First-principles data

In experiments on MgCr2O4 (I41/amd), the ordered moment is 1.94 μB (for Cr, neutron diffraction). With TPSS, we obtain for tetragonal magnesium chromium oxide (MgCr2O4) (space group I41/amd, no. 141) a largest on-site spin moment of 2.733 μB.
Calculations on hexagonal W2GeSi (space group P-6m2, no. 187) with DFT-PBE yield a computed band gap of 0.00 eV.